First-principles data

Task: estimate the r2SCAN result for Ca$_{2}$Au$_{4}$Ga$_{3}$Sn [P$\bar{4}$m2].
Answer: DOS at E$_{F}$ with SOC 0.37 per eV per atom

Task: estimate the r2SCAN+rVV10 result for K$_{2}$ZnCl$_{4}$ [Pnma].
Answer: atomic volume 27.4 Å3/atom
Experiment gives it a volume of 27.97 Å³/atom (diffraction).

Task: estimate the HSE06 result for NaMgSb [P4/nmm].
Answer: calculated E$_{g}$ (direct) 1.71 eV, calculated E$_{g}$ (with SOC) 1.38 eV and calculated direct gap E$_{g}$,dir with spin-orbit coupling included 1.50 eV

Q: What does r2SCAN+rVV10 give for Na$_{4}$Sc$_{3}$AlTe$_{8}$ [R$\bar{3}$m]?
A: The calculated E$_{g}$ (with SOC) is 0.00 eV.

Task: estimate the r2SCAN+SOC result for Cs2ZnH4 [Pnma].
Answer: r²SCAN energy gap with spin-orbit interaction 4.34 eV

Q: What does r2SCAN give for TaV$_{3}$Ga$_{2}$ [C2/m]?
A: The V–V nearest-neighbor distance is 2.52 Å, the d$_{NN}$(V–Ga) is 2.56 Å and the d$_{NN}$(Ta–V) is 2.63 Å.

Q: What does r2SCAN give for La$_{4}$RhSn [P2$_{1}$/m]?
A: The n(La 5d) per atom summed over filled states is 2.1, the mean energy of the filled lanthanum 5d states measured from the Fermi level is -1.56 eV, the n(La 4f) per atom summed over filled states is 0.1, the mean energy of the filled lanthanum 4f states measured from the Fermi level is -1.55 eV, the n(Rh 4d) per atom summed over filled states is 8.2 and the mean energy of the filled rhodium 4d states measured from the Fermi level is -2.76 eV.

Q: What does r2SCAN give for La$_{3}$YMg$_{4}$ [P4/mmm]?
A: The formation energy per atom is -0.12 eV per atom.

Q: What does r2SCAN give for Y$_{3}$Rh$_{9}$Sn$_{3}$B$_{2}$ [P$\bar{6}$2m]?
A: The bulk elastic modulus is 178 GPa.

Task: estimate the r2SCAN+rVV10 result for C$_{32}$H$_{26}$CrN$_{6}$S$_{8}$ [P$\bar{1}$].
Answer: atomic volume 11.9 Å3/atom

Q: What does r2SCAN give for NdIrIn$_{2}$ [Cmcm]?
A: The resistivity × MFP, worst axis is 19.0 ×10⁻¹⁶ Ω m².

Task: estimate the r2SCAN+U result for perovskite EuNiO$_{3}$ [Pnma].
Answer: magnetization M 1.40 μ_B/atom